Calculated properties

titanium silicide (TiSi2) (Fm-3m, no. 225) by GGA-PBE => mean atomic volume 17.6 Å3/atom; vs observed: TiSi2 (Fddd): volume = 14.14 Å³/atom (diffraction)
BiSbSeTe2, atomically thin sheet, +1% biaxial strain in its plane by GGA-PBEsol (remark: doubtful) => conduction band minimum below the vacuum level 4.41 eV
Ag2NaBr2I (P3m1, no. 156), +1% biaxial strain in the (11-20) plane by GGA-PBEsol => computed bandgap energy 1.19 eV
barium aluminum titanium oxide (BaAl2TiO6) (R32, no. 155) by PBE0 => computed direct band gap 3.609 eV